{"formula": "EuIn2", "sg": "Imma", "xc": "N12", "average DOS within approximately ±0.4 eV of the Fermi level [states/eV per atom]": 1.537, "DOS spin polarization near EF [%]": 70.26, "maximum local spin moment [Bohr magnetons]": 6.657}
{"formula": "FrLiHgTe2", "sg": "I-4m2", "xc": "HSE", "theoretical density [g/cc]": 6.485, "mean NN distance [Å]": 3.110, "lattice parameter a [Å]": 4.680, "lattice parameter c [Å]": 16.04, "average distance from the Te site to its 4 nearest neighbors [Å]": 2.875}
{"formula": "ZrCu₂BeS₄", "sg": "Ama2, No. 40", "xc": "GGA-PBEsol", "heat of formation [eV atom⁻¹]": -0.90}
{"formula": "Ta₂NaKO₆", "sg": "Amm2, No. 38", "xc": "GGA-PBEsol", "bulk elastic modulus [GPa]": 205}
{"formula": "Ni₃Ru₃GeSi₅", "sg": "P4mm, No. 99", "xc": "PET-OMat-S (machine-learned potential)", "mean atomic volume [Å³/atom]": 12.8}
{"formula": "Mg2GeS4", "sg": "P-3m1", "case": "on the lattice of Mg2SiS4", "xc": "r²SCAN", "c13 [GPa]": 38.18, "c33 [GPa]": 160.8, "c44 [GPa]": 32.04, "ν (Hill average)": 0.291, "longitudinal sound velocity vl (polycrystalline) [km/s]": 5.975, "aggregate shear-wave velocity VS [km/s]": 3.243}
{"formula": "Nb₄ScZrHf₂", "sg": "Cmm2, No. 35", "case": "Cmm2-ordered, unlike-pair fraction 0%", "xc": "PET-OMAD-S (machine-learned potential)", "mean atomic volume [Å³/atom]": 19.6}
{"formula": "Fe3Pt4Si", "sg": "I4/mmm", "xc": "GGA-PBEsol", "remark": "without LO-TO splitting", "maximum zone-center phonon frequency (no LO-TO splitting) [cm-1]": 296}
{"formula": "W3TaSe8", "sg": "P-6m2", "xc": "GFN1-xTB (tight binding)", "theoretical VBM–CBM gap [eV]": 0.00}
{"formula": "TaSc₂C₂", "sg": "C2/c, No. 15", "case": "-1% biaxial strain parallel to (001)", "xc": "GGA-PBEsol", "mean atomic volume [Å³/atom]": 14.0}
{"formula": "Sc₂N", "sg": "P6₃mc, No. 186", "xc": "r²SCAN", "average DOS within approximately ±0.2 eV of the Fermi level [states/eV per atom]": 0.698}
{"formula": "C₄H₅NO₄S", "sg": "P1̄, No. 2", "case": "+4.5% biaxial strain parallel to (001)", "xc": "r²SCAN+D3(BJ)", "mean atomic volume [Å³/atom]": 10.3, "experiment": "unstrained C4H5NO4S (P-1): volume 10.29 Å³/atom (150 K, diffraction)"}
{"formula": "C₃Si", "sg": "Pmma, No. 51", "xc": "HSE", "mean atomic volume [Å³/atom]": 7.9}
{"formula": "PdScNS", "sg": "P4/mmm, No. 123", "xc": "r²SCAN", "reflectance (589 nm) [%]": 50.10, "optical constant n at 589 nm": 1.364, "extinction coefficient at 589 nm": 2.312, "optical constant n at 193 nm": 1.788, "extinction coefficient at 193 nm": 1.768}
{"formula": "CuCo₄Ta", "sg": "F4̄3m, No. 216", "case": "+1.5% biaxial strain parallel to (001)", "xc": "r²SCAN", "remark": "doubtful", "magnetic moment per atom [μB per atom]": 0.88}
{"formula": "Mo6CoMn2Ni3", "sg": "P4mm", "xc": "PET-OMat-S (machine-learned potential)", "arithmetic mean of the Voigt and Reuss shear moduli [GPa]": 56.76, "modulus of elasticity (Hill average) [GPa]": 156.0, "c11 [GPa]": 383.5, "c12 [GPa]": 113.1, "c13 [GPa]": 158.8, "c33 [GPa]": 253.8}